DFT results

monoclinic LiCaGaN2 (space group P21/c) by HSE06 hybrid DFT → calculated minimum direct band gap 3.517 eV
Mg2AuGaSe4 (space group I-42m), (100) surface, 14.8 Å film by HSE06 hybrid DFT → calculated minimum direct band gap 2.172 eV
tetragonal Zr2Pt2GaBi(110) slab (space group I-42d), film thickness 11.2 Å by HSEsol+SOC (remark: doubtful: the gap is so narrow that the bands may be crossed or inverted) → calculated minimum direct band gap 0.163 eV
Ca2HfPbO6 (space group P21/c), (010) surface, 11.6 Å film by r2SCAN meta-GGA → calculated minimum direct band gap 2.207 eV
orthorhombic TlF3 (thallium(III) fluoride) (space group Pnma) by HSE06 hybrid DFT → calculated minimum direct band gap 3.375 eV
orthorhombic Cd4HgS4Te (space group Imm2) by r2SCAN+D3(BJ)+SOC → calculated minimum direct band gap 0.480 eV
K2CdCl4 (space group C2/m), (100) surface, 17.2 Å film by GGA-PBEsol → calculated minimum direct band gap 3.921 eV
monoclinic TiGa2F8(010) slab (space group C2/m), film thickness 3.4 Å by HSE06 hybrid DFT → calculated minimum direct band gap 3.797 eV
monoclinic RuPS (space group P21/c) by HISS → calculated minimum direct band gap 2.194 eV
tetragonal ordered In0.6Ga0.4P (space group I-4m2) by LAK → calculated minimum direct band gap 1.854 eV
trigonal PoSbBr (space group P3m1) by TASK → calculated minimum direct band gap 0.889 eV
InAlO3 (space group Pnma), (100) surface, 10.5 Å film by HISS+SOC → calculated minimum direct band gap 4.325 eV
Cs5HBr4 (space group I4/mmm), (001) surface, 17.6 Å film by HISS+SOC → calculated minimum direct band gap 4.252 eV
tetragonal CaCu2GeSe4 (space group I-42m) by HSE12s → calculated minimum direct band gap 2.077 eV
trigonal LaLuO3 (lanthanum lutetium oxide) (space group P3m1) by HSE06 hybrid DFT → calculated minimum direct band gap 5.952 eV [measured: LaLuO3 (Pnma): optical gap = 5.6 eV (at an unstated temperature, on a single crystal)]
monoclinic TlHClBr(010) slab (space group Cm), film thickness 12.5 Å by optB88-vdW → calculated minimum direct band gap 3.486 eV
LiC2HO2 (space group P-1), (010) surface, 9.4 Å film by HSE06@PBE → calculated minimum direct band gap 4.497 eV
tetragonal CdHg2ZnS4(100) slab (space group I-42m), film thickness 5.7 Å by HISS+SOC → calculated minimum direct band gap 2.648 eV
Y2CI2 (space group R-3m), sheet, 1 layer by HSE06+D3 → calculated minimum direct band gap 1.643 eV, reciprocal of the direction-averaged inverse hole effective mass 0.342 mₑ
trigonal RbLi2AcBi2(11-20) slab (space group P-3m1), film thickness 4.9 Å by BEEF-vdW → calculated minimum direct band gap 0.588 eV
orthorhombic ZrTiGe2O8(100) slab (space group Cmm2), film thickness 9.6 Å by r2SCAN meta-GGA → calculated minimum direct band gap 1.491 eV
CdHg2S2Se (space group Cmc21), (010) surface, 7.3 Å film by N12-SX → calculated minimum direct band gap 1.803 eV
CuBSSe (space group Cc), (010) surface, 10.8 Å film by HSE06 hybrid DFT → calculated minimum direct band gap 2.339 eV
orthorhombic Cu2SnS3 (dicopper tin trisulfide) (space group Cmc21) by r2SCAN+D3(BJ) (remark: doubtful: the gap is so narrow that the bands may be crossed or inverted) → calculated minimum direct band gap 0.046 eV